Computed values

Q: What does DFT-PBEsol give for A15 V₃Ge (-4.5% biaxial strain in the (001) plane)?
A: The density of states within about 0.2 eV of the Fermi level is 0.975 states/eV per atom, the energy relative to the unstrained cell is 53.81 meV/atom and the mean in-plane stress, positive in tension is -17.91 GPa.

Task: estimate the WC result for IrCoAl₂ (P4/mmm).
Answer: density of states within about 0.2 eV of the Fermi level 0.356 states/eV per atom and mean Fermi velocity 3.474 10⁵ m/s

Task: estimate the DFT-PBEsol result for SrBaRhO₄ (I4mm) (+2.4% biaxial strain in the (001) plane).
Answer: volume 14.7 Å³ per atom

When MgZnO2 (alloy, P63mc) is measured, the band gap is 4.5 eV (film).
Task: estimate the GW (G0W0@PBE) result for MgZnO₂ (P4/mmm).
Answer: computed smallest direct gap 4.585 eV